DFT results

tetragonal TaPt4 (space group I4/m, No. 87) by r2SCAN meta-GGA (remark: without LO-TO splitting) -> highest zone-center phonon frequency 152 cm-1
orthorhombic Cd4SSe3 (space group Pmn2_1, No. 31), pressurized to 3 GPa by DFT (PBEsol) (remark: without LO-TO splitting) -> highest zone-center phonon frequency 290 cm-1
rhombohedral VFe4AlSi2 (space group R-3m, No. 166), (10-10) biaxial strain, ε = -1.5% by DFT (PBEsol) (remark: without LO-TO splitting) -> highest zone-center phonon frequency 411 cm-1
CdZnSnSe4 (space group I-4) by r2SCAN meta-GGA (remark: without LO-TO splitting) -> highest zone-center phonon frequency 241 cm-1
orthorhombic TiAuB (space group Cmcm, No. 63) by r2SCAN meta-GGA (remark: without LO-TO splitting) -> highest zone-center phonon frequency 838 cm-1
tetragonal BaAu2Sn2 (space group I4/mmm, No. 139), [110]–[001] shear strain: +4.5% by AM05 (remark: doubtful: it relaxed to a cell whose proportions differ from the given one's by over 8%; without LO-TO splitting) -> highest zone-center phonon frequency 140 cm-1
chalcopyrite CuGaS2 (space group I-42d, No. 122) by rev-vdW-DF2 (remark: without LO-TO splitting) -> highest zone-center phonon frequency 340 cm-1; vs measured: highest zone-centre phonon 372 cm⁻¹ (chalcopyrite, Raman spectroscopy)
trigonal Cd2HgZnTe4 (space group P3m1, No. 156), [0001]–[11-20] shear strain: +2.25% by r2SCAN meta-GGA (remark: without LO-TO splitting) -> highest zone-center phonon frequency 177 cm-1